DFT results

DFT (r2SCAN) predicts that Sr2SeTe [R-3m] has a volume of 34 Å3/atom. HISS gives V₂ScLuO₈ [I4̄m2] a volume of 12 Å3/atom. PET-OMat-S (machine-learned potential) predicts that AlGaSrSe₄ [P4/nbm] has a volume of 28 Å3/atom. hybrid DFT (HSE06) predicts that Cd₂CuAs₂O₈ [P1̄] has a volume of 14 Å3/atom. TM predicts that SnPb₃Se₄ [Cmmm] has a volume of 28 Å3/atom. DFT (PBEsol) predicts that RuPt [Pmmn] has a volume of 14 Å3/atom. DFT (LDA) gives Cd₄Mg₂SeTe₅ [P3m1] a volume of 31 Å3/atom. mBEEF gives ZnMg₅ [P6̄m2] a volume of 21 Å3/atom. rVV10 predicts that BaOBr [C2/m] has a volume of 26 Å3/atom. r2SCAN+D3(BJ)-ATM gives Ca2SiO4 [P21/m] a volume of 13 Å3/atom. As measured, Ca2SiO4 (P21/c) has a volume of 12.36 Å³/atom (diffraction). PET-OMAD-S (machine-learned potential) predicts that Ru7Al [P-6m2] has a volume of 13 Å3/atom. DFT (r2SCAN) predicts that Sn₃Se₄ [C2/m] has a volume of 28 Å3/atom.